Simulation summary

r²SCAN predicts that Cr2O in No. 164 (remark: not the ground state; doubtful) has a lowest optical phonon at the zone centre (negative if imaginary) of -61.57 cm⁻¹. HSE06 predicts that Cs4H4TeS3 in No. 8 has a mean distance from the Cs site to its first shell of neighbours of 3.401 Å. rVV10 predicts that HfPbSe3Te in P3m1 (+1.6% biaxial strain in the (0001) plane) has a volume of 29.2 Å³/atom. N12 predicts that VGeP in No. 107 (remark: without LO-TO splitting) has a highest zone-center phonon frequency of 333 cm-1. PBEsol gives Ti4InC2P in No. 187 a phonon-limited resistivity at 300 K of 20.4 μΩ cm. SOGGA predicts that Ti5Co in No. 65 has a formation energy of -0.12 eV/atom. PBEsol gives zinc tin antimonide in No. 160 a volume of 30.9 Å³/atom. B3PW91 gives Ge5Si in No. 119 (+1.6% biaxial strain parallel to (001), zero out-of-plane strain) (remark: doubtful: the k-mesh, or the interpolation on it, may be too coarse) a computed smallest direct gap of 1.051 eV. PBEsol predicts that Cu4Ag4Ge in No. 139 (remark: without LO-TO splitting) has a highest zone-center phonon frequency of 199 cm-1. PBEsol gives RuCuAl in P4/nmm a density of states within about 0.2 eV of the Fermi level of 0.751 states/eV per atom, a shear modulus (Hill average) of 99.97 GPa, a Young's modulus (Hill average) of 256.0 GPa, an elastic constant C11 of 274.3 GPa, an elastic constant C12 of 154.8 GPa and an elastic constant C13 of 157.3 GPa. SevenNet-l3i5 (machine-learned potential) predicts that CaMn2P2 in No. 164 (+1.5% strain applied along the [0001] axis) has a volume of 17.0 Å³/atom. r²SCAN gives Mo4Pt3Rh in No. 35 a density of 14.88 g/cm³, a mean distance to the nearest neighbour of 2.718 Å, a lattice constant a of 5.459 Å, a lattice constant b of 8.905 Å, a lattice constant c of 4.919 Å and a mean distance from the Rh site to its 12 nearest neighbours of 2.762 Å. MACE-MPA-0 (machine-learned potential) gives CoZnSi in No. 11 a shear modulus (Hill average) of 59.60 GPa, a Young's modulus (Hill average) of 152.9 GPa, a Poisson's ratio (Hill average) of 0.283, a longitudinal speed of sound in a polycrystal of 5.718 km/s, a transverse speed of sound in a polycrystal of 3.146 km/s and an elastic Debye temperature of 433.1 K. LDA gives K2CdSnO4 in No. 82 a computed smallest direct gap of 1.622 eV. r²SCAN predicts that NaScMnCl6 in No. 149 has a largest spin moment on one atom of 4.565 μB. optPBE-vdW gives Ge2Sn3 in No. 160 a computed band gap of 0.00 eV. PBEsol gives BaPtSb2 in No. 10 a volume of 28.1 Å³/atom. PBEsol predicts that Na2InAlSe3S in No. 1 has a mean electron effective mass of 0.24 m_e. LDA predicts that Ti2InC MAX phase (-2.25% strain applied along the [0001] axis) has a volume of 14.1 Å³/atom. mBEEF predicts that TaTi4Al5 in No. 123 has a density of states within about 0.2 eV of the Fermi level of 0.707 states/eV per atom. r²SCAN predicts that PbGe9 in No. 119 has a formation energy of 0.08 eV/atom. G0W0+BSE gives SrCaZrPbO6 in No. 146 (+1.6% strain applied along the [1-100] axis) a binding energy of the lowest direct exciton of 0.499 eV and a refractive index at 589 nm with excitons of 2.323. r²SCAN predicts that copper selenophosphate in No. 121 (remark: without LO-TO splitting) has a highest zone-center phonon frequency of 354 cm-1. r²SCAN gives ZrNiCuSi2 in No. 119 a volume of 13.9 Å³/atom. PBEsol predicts that B1 barium oxide ((001) in-plane biaxial strain of +1.2%) has an energy relative to the unstrained cell of 2.616 meV/atom and a mean in-plane stress, positive in tension of 1.638 GPa. HISS predicts that Ta2V3Mn in No. 166 (constrained to the Zr2V3Mn lattice) has a density of states within about 0.2 eV of the Fermi level of 0.342 states/eV per atom. HSE06 gives YCu3As2 in No. 164 a shear modulus (Hill average) of 31.69 GPa, a Young's modulus (Hill average) of 86.01 GPa, an elastic constant C11 of 196.7 GPa, an elastic constant C12 of 72.24 GPa, an elastic constant C13 of 53.55 GPa and an elastic constant C33 of 159.6 GPa. PET-OMAD-S (machine-learned potential) gives Sc2RuIn in No. 123 (under 6 GPa pressure) (remark: without LO-TO splitting) a highest zone-center phonon frequency of 311 cm-1. PET-OMAD-S (machine-learned potential) gives PbGeSi2O8 in No. 71 a shear modulus (Hill average) of 108.8 GPa, a Young's modulus (Hill average) of 281.0 GPa, a Poisson's ratio (Hill average) of 0.292, a longitudinal speed of sound in a polycrystal of 7.490 km/s, a transverse speed of sound in a polycrystal of 4.061 km/s and an elastic Debye temperature of 631.8 K. PBEsol predicts that 21R-SiC in R3m (+1.2% uniaxial strain along [1-100]) (remark: without LO-TO splitting) has a highest zone-center phonon frequency of 934 cm-1. In experiments on unstrained SiC (3C (zinc blende), F-43m), the highest zone-centre phonon is 797.5 cm⁻¹ (292 K, FTIR reflectance). MVS predicts that MnMoF6 in No. 148 has a net magnetic moment of 0.88 μB/atom. PET-MAD-S 1.6 (machine-learned potential) gives AgSb in P21/m a volume of 22.2 Å³/atom.